Calculated properties

At the HSE06@PBE level, normal spinel Mg2SnO4 (space group Fd-3m) shows a calculated E_gap of 3.53 eV.
At the GGA-PBEsol level, the (100) surface of LiCoPO4 (space group I-4) (9.5 Å film) (remark: doubtful) shows a calculated E_gap of 0.38 eV. As measured, bulk LiCoPO4 (Pnma) has an optical gap of 4.6 eV (powder, main absorption edge in diffuse reflectance).